Simulation summary

Calculations on GaAl3N3P (P3m1, trigonal) with DFT-PBE yield a K0 of 144 GPa.
With DFT (r2SCAN), we obtain for ZrSnGe2O8 (P-1, triclinic) a K0 of 249 GPa.
Calculations on ordered Si2Sn0.5Ge0.5C (I-4, tetragonal) with r2SCAN+D3(BJ) yield a K0 of 126 GPa.
Calculations on ZrTiNiSi3 (Amm2) with PET-OMat-S (machine-learned potential) yield a K0 of 128 GPa.
With MACE-MPA-0 (machine-learned potential), we obtain for ordered PdTe0.5S1.5 (P2_1, monoclinic) a K0 of 82 GPa.
With r2SCAN+D3(BJ), we obtain for zinc-blende ZnS a K0 of 83 GPa. As measured, it has a bulk modulus of 77.1 GPa.
Calculations on In3GaAlP5 (R3m) with SevenNet-0 (machine-learned potential) yield a K0 of 63 GPa.
Calculations on MgGeAsP (I2_12_12_1, orthorhombic) with SevenNet-0 (machine-learned potential) yield a K0 of 56 GPa.
Calculations on Cd2Zn8TeS5Se4 (Pm) with Stillinger-Weber (force field) yield a K0 of 76 GPa.
With PET-OMAD-S (machine-learned potential), we obtain for Sc2MgS4 (Fd-3m) a K0 of 71 GPa.
Calculations on ordered Sn0.5Ge0.25Si0.25 (R3m, rhombohedral) with PET-OMAD-S (machine-learned potential) yield a K0 of 53 GPa.
With SevenNet-l3i5 (machine-learned potential), we obtain for Na4SiGeS5O (Cm, monoclinic) a K0 of 27 GPa.